Simulation summary

formula & space group & system & experiment & method & remark & result \\
\hline
InAlSb2 & Cm, monoclinic & - & - & AM05 & - & volume 25.2 Å³/atom \\
wurtzite-derived beta-copper(I) gallium oxide & - & - & - & MACE-MPA-0 (machine-learned potential) & doubtful: it includes the strain energy of another functional's geometry & energy of formation -1.32 eV/atom \\
BiSbSeTe2 & - & 2D sheet & - & PBEsol & - & lattice constant a 4.201 Å; lattice constant b 7.296 Å; mean distance to the nearest neighbour 2.978 Å; height between the outermost atoms 7.154 Å \\
AuInSn & F-43m, cubic & - & - & PET-OMat-S (machine-learned potential) & - & volume 25.6 Å³/atom \\
Ga4TeSe2S & R3m, rhombohedral & - & - & PBE+D3(BJ) & - & mean electron mass 0.12 m_e \\
Zn6SSe3Te2 & P3m1 & - & - & Stillinger-Weber (force field) & - & lowest optical phonon at the zone centre (negative if imaginary) 35.85 cm⁻¹ \\
Ge3Si3N8 & Pm, monoclinic & -1.5% [010] uniaxial strain & - & PBEsol & - & volume 11.3 Å³/atom \\
YLuGa2O6 & I-42m, tetragonal & pressure: 2.5 GPa & - & PBE & - & lattice constant a 5.367 Å; lattice constant c 7.612 Å; density 7.564 g/cm³; mean distance to the nearest neighbour 2.018 Å; shortest distance from Ga to its first shell of neighbours 1.903 Å; longest distance from Ga to its first shell of neighbours 1.985 Å \\
CTe3O & Cm, monoclinic & - & - & LDA & - & calculated band gap 0.00 eV \\
LaFeSc2O6 & I-42m, tetragonal & - & - & PBEsol & not the ground state; doubtful & mean electron mass 2.09 m_e \\
TiGeSi2O8 & Imm2, orthorhombic & at the lattice parameters of SnGeSi2O8 & - & r2SCAN & - & hole mass (harmonic mean over directions) 1.494 m_e \\
VNbN2 & P63/mmc, hexagonal & - & - & PET-OMat-S (machine-learned potential) & without LO-TO splitting & top optical phonon 650 cm-1 \\
Hf2ZrNbO8 & R3m & - & - & PBE & - & energy of formation -3.08 eV/atom \\
TaNbAsP & Imm2 & +0.8% uniaxial strain along [010] & - & PBEsol & - & density of states within about 0.2 eV of the Fermi level 0.149 states/eV per atom; energy relative to the unstrained cell 0.662 meV/atom; uniaxial stress, positive in tension 1.689 GPa \\
InYAs2N4 & P-4m2, tetragonal & - & - & PET-OMAD-S (machine-learned potential) & - & volume 12.9 Å³/atom \\
PtNi & R-3m, rhombohedral & - & Ni0.5Pt0.5 (alloy, Fm-3m): ordered moment 0.28 μB (for Ni, magnetic diffuse neutron scattering) & LDA & - & density of states within about 0.2 eV of the Fermi level 1.544 states/eV per atom; mean Fermi velocity 3.293 10⁵ m/s; spin polarisation near the Fermi level -62.73 %; largest spin moment on one atom 0.772 μB \\
WNbSi4 & Cmme, orthorhombic & - & - & PET-OMAD-S (machine-learned potential) & - & energy of formation -0.50 eV/atom \\
GeSc2Se2Te2 & Pmm2, orthorhombic & biaxial ε∥ = +0.75%, (010) plane & - & SevenNet-0 (machine-learned potential) & - & volume 27.1 Å³/atom \\
HfSnS2Se2 & Pm, monoclinic & - & - & HSEsol & doubtful: the gap is so narrow that the bands may be crossed or inverted & calculated band gap 0.12 eV \\
YInN2 & I41/amd, tetragonal & - & - & PET-OMat-S+D3(BJ) (machine-learned potential) & - & bulk modulus 164 GPa \\
β-quartz silicon(IV) oxide & - & biaxial ε∥ = +0.5%, (0001) plane & unstrained SiO2 (P42/mnm): optical gap 8.75 eV (single crystal, 290 K, optical absorption threshold) & PBE+D3(BJ) & - & calculated smallest direct gap 5.844 eV \\
TaNiGe & Pnma, orthorhombic & - & - & PBE & - & lattice constant a 6.291 Å; lattice constant b 3.781 Å; lattice constant c 7.208 Å \\
Fe2RuPd & P4/mmm, tetragonal & at the lattice parameters of Fe2CoPd & - & LDA & - & net moment 1.23 μB/atom \\
Ag3Cu3Sn2 & Pm & +1.5% biaxial strain in the (001) plane & - & PBEsol & - & lattice constant a 4.912 Å; lattice constant b 4.506 Å; lattice constant c 5.839 Å; density 9.661 g/cm³; mean distance to the nearest neighbour 2.691 Å; shortest distance from Sn to its first shell of neighbours 2.693 Å \\